Computed values

According to r2SCAN meta-GGA, TiWN2 (space group P4/mmm) has a density of states within about 0.2 eV of the Fermi level of 0.490 states/eV per atom and a mean Fermi velocity of 6.524 10⁵ m/s.
At the DFT (PBEsol) level, HfPtSi (space group Pnma) (+1.5% biaxial strain in the (001) plane) shows a longest distance from Pt to its first shell of neighbours of 3.084 Å and a strain normal to the (001) plane of -1.019 %.
According to DFT (PBEsol), GaBP2 (space group R3m) (-0.5% uniaxial strain along [0001]) has a lattice constant a of 3.512 Å, a lattice constant c of 17.50 Å, a density of 3.797 g/cm³, a mean distance to the nearest neighbour of 2.065 Å, a shortest distance from B to its first shell of neighbours of 1.951 Å and a longest distance from B to its first shell of neighbours of 2.113 Å.
At the DFT (PBEsol) level, Hf3Si3N8 (space group R3) shows a lowest optical phonon at the zone centre (negative if imaginary) of 83.39 cm⁻¹, a mean electronic relative permittivity of 6.667, a long-wavelength refractive index (mean over directions) of 2.582 and a birefringence (extraordinary less ordinary index) of -0.066.
According to TPSS, bcc antimony has a calculated band gap of 0.00 eV. As measured, Sb (amorphous) has a band gap of 0.1 eV.
At the DFT (PBE) level, BaCaYAsO₆ (space group F4̄3m) shows a lowest optical phonon at the zone centre (negative if imaginary) of -131.5 cm⁻¹ and a mean electronic relative permittivity of 4.313.
At the PBE0@PBE level, LuAlSe3 (space group C2/m) shows a calculated band gap of 2.73 eV.
According to MACE-MPA-0 (machine-learned potential), BaYCu₂O₅ (space group P4/mmm) has a formation energy of -2.00 eV/atom.
According to DFT (PBE), V₃Co₂NiSi₃ (space group P3m1) (+1.6% uniaxial strain along [1-100]) has a mean transverse strain of -0.428 %.
According to PET-OMat-S (machine-learned potential), Nb₂AsP (space group Pc) (-2.25% biaxial strain in the (001) plane, other dimensions held) has an energy relative to the unstrained cell of 24.46 meV/atom and a mean in-plane stress, positive in tension of -10.83 GPa.
According to HSE06 hybrid DFT, Ge2SiN4 (space group Cc) has a calculated band gap of 4.24 eV.
At the SevenNet-0+D3(BJ) (machine-learned potential) level, Sb₂STe₂ (space group R3m) (+2.25% biaxial strain in the (0001) plane) shows an energy relative to the unstrained cell of 3.552 meV/atom and a mean in-plane stress, positive in tension of 0.871 GPa.
According to GLLB-SC, Li₆NbAsO₈ (space group P2) (+1% uniaxial strain along [010]) has a calculated band gap of 5.65 eV.
According to DFT (PBE), an atomically thin sheet of Zn₂In₂S₅ (+3% biaxial strain in its plane) has a mean distance to the nearest neighbour of 2.436 Å, a height between the outermost atoms of 12.36 Å, a shortest distance from In to its first shell of neighbours of 2.494 Å and a longest distance from In to its first shell of neighbours of 2.761 Å.
At the r2SCAN+rVV10 level, copper(I) iodide (space group P4/nmm) (+1% uniaxial strain along [110]) shows a volume of 26.2 Å³/atom. In the lab, unstrained CuI (F-43m) shows a volume of 29.08 Å³/atom (diffraction).
At the PBEsol+SOC level, CaNbO₃ (space group Pm3̄m) (at 20 GPa) shows a density of states within about 0.2 eV of the Fermi level of 0.212 states/eV per atom.
According to EAM (force field), AgAl (space group P2₁3) (remark: without LO-TO splitting) has a highest zone-center phonon of 263 cm-1.
At the DFT-LDA level, Pd₂AuLi (space group Fm3̄m) shows a calculated band gap of 0.00 eV.
At the revPBE level, Fe2CoNi (space group I-4m2) shows a density of states within about 0.2 eV of the Fermi level of 0.806 states/eV per atom, a mean Fermi velocity of 2.978 10⁵ m/s, a spin polarisation near the Fermi level of -48.95 % and a largest spin moment on one atom of 2.598 μB.
At the GFN1-xTB (tight binding) level, InGaN₂ (space group P3m1) shows a shear modulus (Hill average) of 37.67 GPa, a Young's modulus (Hill average) of 98.62 GPa, an elastic constant C11 of 137.0 GPa, an elastic constant C12 of 59.60 GPa, an elastic constant C13 of 54.58 GPa and an elastic constant C33 of 165.4 GPa.
At the DFT (PBEsol) level, α-aluminum phosphate (at 10 GPa) (remark: doubtful) shows a hole mass (harmonic mean over directions) of 3.649 m_e.
According to optB88-vdW, NbGe2Sb (space group P3m1) (on the lattice of VGe2Sb) has a density of states within about 0.4 eV of the Fermi level of 0.552 states/eV per atom.
At the DFT (PBEsol) level, RbSbF6 (space group R-3) shows a lowest optical phonon at the zone centre (negative if imaginary) of 62.72 cm⁻¹.
At the r2SCAN meta-GGA level, In₆As₅N (space group P31m) (-2.4% biaxial strain in the (0001) plane) shows a strain normal to the (0001) plane of 1.401 %.
At the rev-vdW-DF2 level, mercury sulfide (space group Cmcm) shows a density of states within about 0.4 eV of the Fermi level of 0.378 states/eV per atom.
At the PET-OMat-S (machine-learned potential) level, Fe₃Co₃Pb₂C₂ (space group P4̄m2) shows a volume of 11.9 Å³/atom.
According to DFT (PBEsol), Ba2SnPbO6 (space group P4/mmm) has a formation energy of -1.98 eV/atom.
At the DFT (PBEsol) level, an atomically thin sheet of platinum diselenide (+4% uniaxial strain in its plane, at right angles to a shortest lattice vector, other dimensions held) shows an ionization potential of 5.62 eV.
According to r2SCAN meta-GGA, AlSc₂N₃ (space group C2/m) (C2/m order with 44% unlike pairs) has a formation energy of -1.88 eV/atom.
At the r2SCAN meta-GGA level, Pt₃ZnO₆ (space group Cmmm) shows a longest distance from O to its first shell of neighbours of 2.175 Å.
At the DFT (PBE) level, Li₂PbSi (space group P6₃/mmc) (at 0.5 GPa) shows a volume of 22.1 Å³/atom.
According to DFT (PBEsol), HZO (space group Pmmn) (-2% biaxial strain in the (001) plane) has a longest distance from Hf to its first shell of neighbours of 2.042 Å and a strain normal to the (001) plane of 0.961 %.